Computed values

SbAs2P (Pm), at 300 K by r2SCAN+rVV10 => median free path (heat carriers) 27 nm, median speed (heat carriers) 1.8 km/s, median lifetime (heat carriers) 14 ps
BaSr2PdO5 (Immm) by r2SCAN meta-GGA (remark: has imaginary modes) => most imaginary phonon frequency -339 cm-1
HgSO4 (Pmn21), holes by r2SCAN + SOC => highest power factor over relaxation time (300 K) 30 ×10¹⁰ W/(m K² s), highest power factor over relaxation time (600 K) 59 ×10¹⁰ W/(m K² s), highest power factor over relaxation time (900 K) 74 ×10¹⁰ W/(m K² s)
BaAg2GeSe3S (P1) by r2SCAN+rVV10 and r2SCAN (remark: signs depend on the cell's orientation) => piezoelectric strain coefficient (d21) 2.8 pC/N, piezoelectric strain coefficient (d22) -5.3 pC/N, piezoelectric strain coefficient (d23) 1.0 pC/N, piezoelectric strain coefficient (d24) 2.5 pC/N, piezoelectric strain coefficient (d25) 0.0 pC/N, piezoelectric strain coefficient (d26) -1.8 pC/N
monoclinic LiYO2 (P21/c) by r2SCAN meta-GGA => volume 13.0 Å³/atom; vs experimental value: volume = 12.87 Å³/atom (diffraction)
K2CuNbS4 (Fddd), at 300 K by r2SCAN+rVV10 => lattice thermal conductivity 0.91 W/(m K), isotopically pure lattice thermal conductivity 0.92 W/(m K), lattice thermal conductivity in 100 nm grains 0.81 W/(m K), lattice thermal diffusivity 0.61 mm²/s, isochoric heat capacity 1.48 MJ/(m³ K), heat capacity weighted anharmonic linewidth percent of frequency 5.0
niobium titanium phosphate (TiNb(PO4)3) (R3c), valence-band holes by r2SCAN + SOC (remark: The holes are so heavy that they may hop rather than move in bands, which the calculation assumes) => Seebeck coefficient at 600 K (doping 1e+18 per cm³) 793 μV/K, Seebeck coefficient at 600 K (doping 1e+19 per cm³) 594 μV/K, Seebeck coefficient at 600 K (doping 1e+20 per cm³) 396 μV/K, Seebeck coefficient at 600 K (doping 1e+21 per cm³) 200 μV/K
Ca3Ta2O8 (C2/c) by r2SCAN meta-GGA => rms displacement at 298 K (O, a) 0.112 Å, rms displacement at 298 K (O, b) 0.092 Å, rms displacement at 298 K (O, c) 0.097 Å